Calculated properties

crystal & symmetry & case & experiment & method & remark & result \\
\hline
Hg2CdSeTe2 & P3m1, #156 & +3.6% shear strain between [1-100] and [11-20] & - & hybrid DFT (HSE06) & doubtful: the gap is so narrow that the bands may be crossed or inverted & calculated E_gap 0.14 eV \\
Zn4S2SeTe & P1, #1 & P1 order with 58% unlike pairs & - & DFT (PBE) & - & crystal density 4.761 g/cm³; mean NN distance 2.414 Å; unit-cell parameter a 6.986 Å; b-axis length 8.066 Å; lattice constant c 8.067 Å \\
SnCoCuAg & F-43m, #216 & on the lattice of AgCuAuSn & - & rSCAN & - & calculated E_gap 0.00 eV \\
Ti2HfBa3O9 & Amm2, #38 & - & - & WC & doubtful: it includes the strain energy of another functional's geometry & ΔHf -3.26 eV atom⁻¹ \\
MgCdZn4O6 & Cm & -2.4% uniaxial strain along [010], other dimensions held & - & SevenNet-l3i5+D3(BJ) (machine-learned potential) & - & strain-induced change in total energy 4.108 meV/atom; uniaxial stress (tension positive) -4.344 GPa \\
Ga2NAs & R3m, #160 & +1.5% uniaxial strain along [1-100] & - & DFT (PBE) & - & unit-cell parameter a 3.671 Å; lattice constant c 18.24 Å; crystal density 5.403 g/cm³; mean NN distance 2.116 Å; shortest Ga nearest-neighbour distance 1.966 Å; longest Ga–X distance (X = first-shell neighbor) 2.207 Å \\
NaCl-type mercuric telluride & - & started as P3121 & - & DFT (LDA) & doubtful: the cell's symmetry or starting geometry may have kept it from a lower structure & density of states within about 0.4 eV of the Fermi energy 0.511 states/eV per atom \\
yttrium platinum antimonide & F-43m, #216 & -1% biaxial strain in the (001) plane & - & PET-OMat-S (machine-learned potential) & without LO-TO splitting & highest-frequency Γ mode without LO–TO splitting 182 1/cm \\
silver(I) nitrate & R3c, #161 & -2% uniaxial strain along [0001] & - & DFT (LDA) & - & calculated direct gap Eg,dir 1.653 eV \\
α-quartz silicon dioxide & - & - & SiO2 (amorphous): electron mass 0.5 m_e (film, tunnelling effective mass, thermally grown thin oxide, Fowler-Nordheim tunnelling) & GLLB-SC & - & CBM effective mass 0.54 m_e \\
ZnCdSe2 & P-4m2, #115 & - & - & CHGNet 0.3.0 (machine-learned potential) & without LO-TO splitting & highest-frequency Γ mode without LO–TO splitting 158 1/cm \\
MoW3O12 & Cm, #8 & +2.4% uniaxial strain along [100], other dimensions held & - & HSE06@PBE & - & calculated direct gap Eg,dir 3.007 eV \\
Si4GeSn3 & P2 & -2% biaxial strain in the (001) plane & - & GFN1-xTB (tight binding) & - & volume per atom 24.3 Å³ per atom \\
silver chromium diselenide & R3m, #160 & -3% biaxial strain in the (11-20) plane & unstrained AgCrSe2 (R3m): a = 3.681, c = 21.21 Å (300 K, diffraction) & DFT (PBE) & - & unit-cell parameter a 3.700 Å; lattice constant c 20.45 Å; crystal density 6.342 g/cm³; mean NN distance 2.506 Å; shortest Cr nearest-neighbour distance 2.491 Å; longest Cr–X distance (X = first-shell neighbor) 2.584 Å \\
wurtzite aluminium arsenide & P63mc, #186 & -0.75% uniaxial strain along [1-100] & unstrained AlAs (F-43m): band gap 2.16 eV (approximate) & hybrid DFT (HSE06) & - & calculated E_gap 2.32 eV \\
Ga5B2N7 & R3m, #160 & - & - & mBJ & - & calculated E_gap 3.45 eV \\
AuRb2SbI6 & P4/mmm, #123 & - & - & MS2 & doubtful & density of states within about 0.2 eV of the Fermi energy 0.195 states/eV per atom \\
GaInO3 & R32, #155 & - & GaInO3 (β-Ga2O3 type, C2/m): band gap 3.3 eV (approximate) & DFT (r2SCAN) & - & calculated direct gap Eg,dir 2.474 eV \\
MnHfBa2O6 & P4/mmm, #123 & - & - & DFT (PBE) & not the ground state & ΔHf -2.75 eV atom⁻¹ \\
titania (anatase) & - & at 4 GPa & TiO2 (anatase, I41/amd) at ambient pressure: smallest direct gap 3.5 eV & DFT (PBE) & - & calculated direct gap Eg,dir 2.428 eV \\
wurtzite gallium(III) antimonide & P63mc, #186 & +1% biaxial strain in the (0001) plane & - & DFT (r2SCAN) & - & lowest zone-center optical phonon frequency (negative if imaginary) 42.41 1/cm \\
NbHgPb3P4 & P-43m, #215 & at 8 GPa & - & DFT (PBEsol) & - & volume per atom 24.8 Å³ per atom \\
ZnCd3S2Se2 & Pm, #6 & - & - & DFT (PBE) & - & volume per atom 26.3 Å³ per atom \\
SnGeSi6 & P-42m, #111 & at 6 GPa & - & MACE-MPA-0 (machine-learned potential) & - & volume per atom 21.1 Å³ per atom \\
TiTaS3Te & P3m1, #156 & - & - & DFT (r2SCAN) & - & density of states within about 0.2 eV of the Fermi energy 0.674 states/eV per atom \\
Cd2MnO4 & Fmmm & - & - & DFT (PBEsol) & - & crystal density 7.254 g/cm³; mean NN distance 1.966 Å; unit-cell parameter a 5.142 Å; b-axis length 5.144 Å; lattice constant c 11.90 Å; mean bond length between the Cd site and its 9 nearest neighbours 2.525 Å \\
SnSi7C8 & Cm, #8 & -1.5% uniaxial strain along [001] & - & GFN1-xTB (tight binding) & doubtful & CBM effective mass 0.59 m_e \\
HgMnK2F6 & I4/mmm, #139 & - & - & DFT (r2SCAN) & - & net magnetic moment μ 0.00 μ_B/atom \\
MoWO6 & Cmm2, #35 & +2% uniaxial strain along [100], other dimensions held & - & DFT (PBE) & - & mean NN distance 1.786 Å; shortest O nearest-neighbour distance 1.742 Å; longest O–X distance (X = first-shell neighbor) 1.807 Å \\
Zn3MgS4 & P3m1, #156 & - & - & r2SCAN+D3(BJ) & - & volume per atom 20.0 Å³ per atom \\
Nb2AsP & Cc, #9 & - & - & MACE-MPA-0 (machine-learned potential) & - & volume per atom 16.5 Å³ per atom \\
B2NP & Cmm2, #35 & - & - & PBE+D3 & - & calculated E_gap 0.81 eV \\